Within optPBE-vdW, potassium aurate(III) (KAuO2) (No. 63) is found to have an average volume per atom of 19.5 A^3/atom. When KAuO2 (Pmmm) is measured, the volume is 15.75 Å³/atom (diffraction).
Within WC, MoRu3 (P63/mmc) (on the lattice of MoCo3) is found to have an electronic density of states near the Fermi level (within about 0.2 eV) of 0.754 states/eV per atom.
Within DFT (PBEsol), anatase titanium(IV) oxide is found to have an average volume per atom of 11.3 A^3/atom. In experiments on it, the volume is 11.37 Å³/atom (298 K, diffraction).
Within SG4, BeCd3Se2Te2 (Fmm2) is found to have a formation energy per atom of -0.42 eV atom⁻¹.
Within r2SCAN meta-GGA, SnHg2Cd2S5 (tin mercury cadmium sulfide) (No. 44) is found to have a wavenumber of the lowest-lying optical phonon at the Brillouin zone centre (negative if imaginary) of -48.53 cm-1.
Cd3MgSeS3 (No. 160) was studied in DFT (PBEsol), where its bulk modulus K equals 58 GPa.
Within r²SCAN+SOC, CaPdF5 (calcium palladium fluoride) (No. 15) is found to have a formation energy per atom of -2.63 eV atom⁻¹.
Within DFT (PBEsol), KCdBiCl6 (potassium cadmium bismuth chloride) (No. 149) is found to have a formation energy per atom of -1.32 eV atom⁻¹.
Within r²SCAN+D3(BJ), CuAu-ordered copper indium disulfide (No. 115) ((001) plane strained biaxially by +1%) is found to have an average volume per atom of 21.1 A^3/atom. Measurements on unstrained CuInS2 (I-42d) find a volume of 21.22 Å³/atom (diffraction).
Within DFT (PBEsol), ScTi5 (P-62m) is found to have an electronic density of states near the Fermi level (within about 0.2 eV) of 1.001 states/eV per atom, an arithmetic mean of the Voigt and Reuss shear moduli of 48.81 GPa, an E_Hill of 126.6 GPa, a C11 of 169.3 GPa, a C12 of 70.31 GPa and a C13 of 69.04 GPa.
Within Stillinger-Weber (force field), CdHgZn4Te6 (cadmium mercury zinc telluride) (No. 156) is found to have an average volume per atom of 30.1 A^3/atom.
Sn2Pb3S4Se (No. 160) was studied in DFT (PBEsol), where its C44 equals 51.34 GPa, its Poisson's ratio (Hill) equals 0.266, its v_L (polycrystal) equals 3.833 km s⁻¹, its v_t (polycrystal) equals 2.164 km s⁻¹ and its Debye temperature from elastic constants equals 244.0 K.